- SnSiO4 (space group Cmmm): vdW-DF volume 10.6 Å³/atom
- intermetallic Ni3Sn2In2 (space group C2/m): GGA-PBEsol volume 17.5 Å³/atom
- InGa5PAs5 (space group Cm): GFN1-xTB (tight binding) volume 23.9 Å³/atom
- thallium copper selenide TlCu4Se3 (space group P4/mmm), -2% [001] uniaxial strain: PET-OMAD-S (machine-learned potential) volume 18.5 Å³/atom
- GeO8SiSn2 (space group Cmm2), (001)-plane biaxial strain: +2%: MACE-MPA-0 (machine-learned potential) volume 10.9 Å³/atom
- niobium tungsten germanide NbWGe2 (space group Pmmm), 3 GPa: r²SCAN volume 15.9 Å³/atom
- CdO (space group P4/nmm): PBE+D3(BJ) volume 13.8 Å³/atom; vs measured: CdO (Fm-3m): volume 12.94 Å³/atom (diffraction)
- intermetallic Ag4CuAl5 (space group P-6m2): GGA-PBEsol volume 15.7 Å³/atom
- L12 Pd3Ti (space group Pm-3m): GGA-PBE volume 15.1 Å³/atom; vs measured: volume 13.94 Å³/atom (diffraction)
- CrO3 (space group Ama2): PBE+D3(BJ) volume 14.6 Å³/atom; vs measured: volume 14.71 Å³/atom (diffraction)
- Ge5Si4Zr (space group I-4m2): SevenNet-0 (machine-learned potential) volume 23.1 Å³/atom
- tantalum molybdenum nitride TaMoN2 (space group P-6m2), 2 GPa: BLYP volume 10.9 Å³/atom
- cubic GeTe (space group Fm-3m): LDA volume 25.2 Å³/atom; vs measured: volume 27.16 Å³/atom (diffraction)
- tantalum phosphide (TaP) (space group P-6m2): optB88-vdW volume 16.1 Å³/atom
- GeN4SnZn2 (space group Pc), +1.5% [001] uniaxial strain: GGA-PBE volume 12.9 Å³/atom
- CsCl-type MnRh: GGA-PBEsol volume 13.3 Å³/atom; vs measured: volume 14.20 Å³/atom (diffraction)
- palladium (Pd): RPBE volume 15.8 Å³/atom; vs measured: volume 14.75 Å³/atom (diffraction)
- NaI (space group Pm-3m): PET-OMat-S (machine-learned potential) volume 33.6 Å³/atom; vs measured: NaI (Fm-3m): volume 33.90 Å³/atom (diffraction)
- tetragonal K2SnCl6 (space group P4/mnc), +1.5% uniaxial strain along [001]: PET-MAD-S 1.6 (machine-learned potential) volume 28.1 Å³/atom; vs measured: unstrained K2SnCl6 (P4/mnc): volume 27.61 Å³/atom (diffraction)
- ordered Ge0.25Si0.75O2 (space group C2/m): GGA-PBE volume 8.5 Å³/atom
- lithium niobium silver oxide LiNb2AgO6 (space group R32): GGA-PBE volume 11.8 Å³/atom
- In4O12Si3 (space group I-43d): GGA-PBEsol volume 12.3 Å³/atom
- MoB (space group I41/amd), -1.6% biaxial strain in the (001) plane: PET-OMAD-S (machine-learned potential) volume 10.0 Å³/atom; vs measured: unstrained MoB (I41/amd): volume 10.23 Å³/atom (diffraction)
- CdS5SeZn5 (space group P3m1), (11-20)-plane biaxial strain: -1%: MACE-MPA-0 (machine-learned potential) volume 21.5 Å³/atom
- scandium zinc aluminum carbide ScZnAlC2 (space group P-4m2), 1.5 GPa: PET-OMat-S (machine-learned potential) volume 13.4 Å³/atom
- arsenic monosulfide (AsS) (space group Fm-3m): GGA-PBEsol volume 18.9 Å³/atom; vs measured: AsS (P21/c): volume 25.00 Å³/atom (293 K, diffraction)
- ruthenium nickel silicide RuNiSi2 (space group P4/mmm), 3 GPa: PET-OMat-S (machine-learned potential) volume 11.8 Å³/atom
- gallium aluminum arsenide Ga2AlAs3 (space group Cm), Cm configuration, 50% heteroatomic pairs: GGA-PBEsol volume 23.0 Å³/atom
- GaInSe2Te (space group R3m): PBE+D3(BJ) volume 24.5 Å³/atom
- Nd3Mn3Sb4 (space group Fdd2): GGA-PBE volume 24.8 Å³/atom
- ordered GeSe0.5Te0.5 (space group R-3m): GGA-PBEsol volume 23.4 Å³/atom
- Ag2IInN2 (space group I-4m2), (001)-plane biaxial strain: +0.5%: SevenNet-0 (machine-learned potential) volume 18.3 Å³/atom